First-principles data

Q: What does MACE-MPA-0 (machine-learned potential) give for a magnesium substitutional on aluminum (MgAl) in In₂Ga₃AlAs₆ in P3m1, No. 156 (1 in 4)?
A: The substitution energy is 0.16 eV.

Q: What does DFT-PBEsol give for rock salt lead monoselenide?
A: The calculated band gap is 0.16 eV.
Experiment gives PbSe (Fm-3m) a band gap of 0.26 eV (295 K, optical absorption edge).

Task: estimate the DFT-PBE result for a neutral Al vacancy in MgAu2Al in P63/mmc (32-atom cell).
Answer: density of states within about 0.4 eV of the Fermi level 0.260 states/eV per atom

Task: estimate the DFT-PBE result for CdGeS2 in Pm (remark: doubtful).
Answer: density of states within about 0.4 eV of the Fermi level 0.092 states/eV per atom

Q: What does DFT-PBE give for a (110) film of CdTe (about 12 Å thick, with S for the outermost Te)?
A: The electron affinity is 4.61 eV.

Q: What does DFT-PBE give for delafossite CuYO₂ in R3̄m, No. 166?
A: The calculated band gap is 2.54 eV.
In the lab, CuYO2 (phase not stated) shows an optical gap of 3.5 eV.

Q: What does DFT-PBE give for HfSnO₄(100) surface in Cmmm, No. 65 (3.4 Å film)?
A: The work function is 6.13 eV.

Task: estimate the MACE-MPA-0 (machine-learned potential) result for ZnCdHfSnO₆ in R3, No. 146.
Answer: volume 12.4 Å³ per atom

Q: What does DFT-PBEsol give for a (001) slab of manganese disulphide (MnS₂) in Fd3̄m, No. 227 (9.3 Å film)?
A: The density of states within about 0.2 eV of the Fermi level is 0.464 states/eV per atom, the spin polarisation near the Fermi level is -5.47 % and the largest spin moment on one atom is 2.625 μB.

Task: estimate the PBE+D3(BJ) result for a sheet of SbBr3 in C2/m (2 layers).
Answer: mean distance to the nearest neighbour 2.826 Å, height between the outermost atoms 9.756 Å and mean spacing of the layers 6.448 Å

Task: estimate the DFT-PBEsol result for La3YAl4O12 in Im-3m.
Answer: volume 10.6 Å³ per atom

Task: estimate the SevenNet-l3i5 (machine-learned potential) result for Mg₂Ti₃SnO₁₀ in Cm, No. 8.
Answer: formation energy -2.70 eV per atom

Q: What does WC give for a palladium substitutional on nickel (PdNi) (next to 2 Ge, 4 Ni and 4 Si) in PtNi₃GeSi₃ in Pm, No. 6 (16.7% Pd)?
A: The density of states within about 0.4 eV of the Fermi level is 0.293 states/eV per atom.

Task: estimate the DFT-PBE result for ordered Ga₀.₅Al₀.₅Sb(112̄0) surface in R3m, No. 160 (4.4 Å film).
Answer: surface energy 0.41 J/m²

Q: What does SevenNet-0 (machine-learned potential) give for Al2NP in R-3m?
A: The volume is 11.7 Å³ per atom.

Task: estimate the DFT-PBE result for NbWCr₂N₂(110) surface in P4mm, No. 99 (6.4 Å film) (remark: doubtful).
Answer: surface energy 2.07 J/m²

Q: What does rev-vdW-DF2 give for a sheet of TaSnS4 in P2/m (2 layers)?
A: The density of states within about 0.2 eV of the Fermi level is 0.422 states/eV per atom.

Q: What does DFT-PBE give for Ru₄Co₂CuNiAl₄ in C2/m, No. 12?
A: The mean distance from Cu to its 8 nearest neighbours is 2.535 Å and the mean distance from Ni to its 8 nearest neighbours is 2.531 Å.

Q: What does PBE+D3(BJ) give for PdZrWS6 in Cm?
A: The formation energy is -0.87 eV per atom.

Q: What does DFT-PBE give for the (100) surface of FeNiB2 in Pmn21 (7.7 Å film) (remark: doubtful)?
A: The work function is 5.09 eV.

Q: What does MACE-MPA-0 (machine-learned potential) give for CsCl-type ruthenium monoaluminide(110) surface (10.6 Å film)?
A: The surface energy is 2.30 J/m².

Task: estimate the DFT (LDA) result for CoAgAl2 in P4/mmm.
Answer: density of states within about 0.2 eV of the Fermi level 0.464 states/eV per atom, mean Fermi velocity 5.066 10⁵ m/s, spin polarisation near the Fermi level -4.08 % and largest spin moment on one atom 0.365 μB

Task: estimate the DFT-PBE result for B19 TiPd(100) surface in Pmma, No. 51 (11.5 Å film).
Answer: surface energy 1.73 J/m²

Task: estimate the PET-OMat-S (machine-learned potential) result for zinc blende indium monoantimonide(110) surface (7.0 Å film).
Answer: surface energy 0.36 J/m²